| Compound | Symmetry | System | Theory | Atomic volume [Å3/atom] | lab value |
|---|---|---|---|---|---|
| O3-NaCoO2 | R-3m | +0.8% uniaxial strain along [1-100] | PET-OMAD-S+D3(BJ) (machine-learned potential) | 9.1 | - |
| inverse perovskite Ba$_{3}$PbO | - | - | DFT-PBE | 35.0 | volume 32.54 Å³/atom (diffraction) |
| WS$_{3}$ | P6/mmm, #191 | at 2 GPa | DFT-PBEsol | 26.6 | - |
| In$_{5}$N$_{2}$P$_{3}$ | Cm, #8 | -1% biaxial strain in the (11-20) plane | DFT-r2SCAN | 21.2 | - |
| NbTaSi$_{2}$ | Pmm2, #25 | -2% uniaxial strain along [001] | DFT-PBEsol | 15.5 | - |
| cubic Laves phase ZrW$_{2}$ | - | - | DFT-PBE | 18.6 | volume 18.51 Å³/atom (diffraction) |
| Y$_{2}$OTe$_{2}$ | P-6m2, #187 | +2% uniaxial strain along [0001] | DFT-PBE | 28.4 | - |
| TaNbC2 | Pmm2 | - | DFT-PBEsol | 11.3 | - |